Computed values

With BLYP, we obtain for orthorhombic beryllium silicon nitride a c33 of 493 GPa, a c44 of 158 GPa and a c66 of 184 GPa.

With BEEF-vdW, we obtain for HfGeO4 in I41/a a c33 of 290 GPa, a c44 of 72.5 GPa and a c66 of 105 GPa.

With revTPSS, we obtain for rock-salt palladium hydride a c33 of 247 GPa, a c44 of 67.5 GPa and a c66 of 67.5 GPa.

Calculations on zinc-blende cadmium(II) sulfide in F-43m with BEEF-vdW yield a c33 of 62.2 GPa, a c44 of 23.8 GPa and a c66 of 23.8 GPa.

With r²SCAN0, we obtain for cubic tin monotelluride a c33 of 133 GPa, a c44 of 19.6 GPa and a c66 of 19.6 GPa. Experiment gives SnTe (Fm-3m) a C44 of 11.72 GPa (298 K).

With HSEsol, we obtain for B3 beryllium telluride a c33 of 106 GPa, a c44 of 54.4 GPa and a c66 of 54.4 GPa.

Calculations on marcasite-type iron diselenide in Pnnm with PBE+D3 yield a c33 of 252 GPa, a c44 of 74.6 GPa and a c66 of 125 GPa.

With r²SCAN+D4, we obtain for rock-salt CaTe in Fm-3m a c33 of 94.5 GPa, a c44 of 20.9 GPa and a c66 of 20.9 GPa.

Calculations on dwornikite (NiSO4·H2O) with PBE0 yield a c33 of 93.6 GPa, a c44 of 35.4 GPa and a c66 of 35.6 GPa.

Calculations on EuO (europium(II) oxide) in Fm-3m with r²SCAN0 yield a c33 of 204 GPa, a c44 of 55.9 GPa and a c66 of 55.9 GPa. Experimentally, it has a C44 of 54.2 GPa (single crystal, 78 K, ultrasonic velocities).

Calculations on hexagonal zinc(II) sulfide with r²SCAN+D3 yield a c33 of 156 GPa, a c44 of 29.5 GPa and a c66 of 34.4 GPa. In experiments on ZnS (P63mc), the C33 is 140 GPa (single crystal, ultrasonic), the C44 is 28.6 GPa and the C66 is 32.4 GPa.

With rVV10, we obtain for rock-salt YbS in Fm-3m a c33 of 169 GPa, a c44 of 37.6 GPa and a c66 of 37.6 GPa.

With r²SCAN, we obtain for tetragonal CsPb2Br5 in I4/mcm a c33 of 15.2 GPa, a c44 of 8.6 GPa and a c66 of 15.5 GPa.

Calculations on L12 Zr3Al with PBEsol yield a c33 of 157 GPa, a c44 of 79.4 GPa and a c66 of 79.4 GPa.

Calculations on baryte (barium sulfate) with revPBE+D3 yield a c33 of 98.0 GPa, a c44 of 6.9 GPa and a c66 of 21.4 GPa.

Calculations on half-Heusler titanium nickel tin with LAK yield a c33 of 231 GPa, a c44 of 76.1 GPa and a c66 of 76.1 GPa.

Calculations on scheelite-type barium molybdate in I41/a with B3LYP yield a c33 of 79.8 GPa, a c44 of 26.5 GPa and a c66 of 29.2 GPa.

Calculations on Zn4Si2O7(OH)2·H2O in Imm2 with BLYP yield a c33 of 115 GPa, a c44 of 18.3 GPa and a c66 of 24.6 GPa.

Calculations on α-antimony tritelluride with revPBE+D3 yield a c33 of 62.1 GPa, a c44 of 46.1 GPa and a c66 of 35.0 GPa.

Calculations on LaPdBi intermetallic in F-43m with LDA yield a c33 of 154 GPa, a c44 of 32.2 GPa and a c66 of 32.2 GPa.

With PBEsol, we obtain for antiferroelectric orthorhombic lead hafnate a c33 of 256 GPa, a c44 of 71.9 GPa and a c66 of 84.1 GPa.

With HSEsol, we obtain for hexagonal chromium monohydride a c33 of 179 GPa, a c44 of 76.8 GPa and a c66 of 86.5 GPa.

Calculations on spinel tin(IV) nitride with revPBE+D3 yield a c33 of 254 GPa, a c44 of 128 GPa and a c66 of 128 GPa.

Calculations on tetragonal zircon bismuth orthovanadate with BLYP yield a c33 of 242 GPa, a c44 of 33.6 GPa and a c66 of 12.1 GPa.

With MS2, we obtain for NaSi3BO8 in P-1 a c33 of 118 GPa, a c44 of 59.8 GPa and a c66 of 38.5 GPa.

Calculations on orthorhombic calcium zirconium oxide with HSEsol yield a c33 of 283 GPa, a c44 of 88.2 GPa and a c66 of 100 GPa.

Calculations on BaMgF4 in Cmc21 with BEEF-vdW yield a c33 of 91.7 GPa, a c44 of 16.8 GPa and a c66 of 27.4 GPa.

With optB86b-vdW, we obtain for rutile magnesium fluoride in P42/mnm a c33 of 197 GPa, a c44 of 53.3 GPa and a c66 of 94.4 GPa. In the lab, MgF2 (P42/mnm) shows a C33 of 201 GPa (single crystal), a C44 of 55.4 GPa (single crystal) and a C66 of 95.7 GPa (298 K, ultrasonic pulse superposition).

Calculations on monoclinic neodymium orthophosphate with HSE06 yield a c33 of 181 GPa, a c44 of 56.7 GPa and a c66 of 54.2 GPa.

Calculations on zinc-blende GaAs in F-43m with MS2 yield a c33 of 114 GPa, a c44 of 60.6 GPa and a c66 of 60.6 GPa. In experiments on it, the C44 is 59.9 GPa (zincblende, 300 K).

Calculations on zircon-type holmium orthovanadate with r²SCAN+D4 yield a c33 of 338 GPa, a c44 of 51.1 GPa and a c66 of 19.2 GPa. As measured, it has a C33 of 310.5 GPa, a C44 of 48.5 GPa and a C66 of 16.1 GPa.

Calculations on tephroite (manganese(II) orthosilicate) with vdW-DF-cx yield a c33 of 237 GPa, a c44 of 41.3 GPa and a c66 of 32.9 GPa.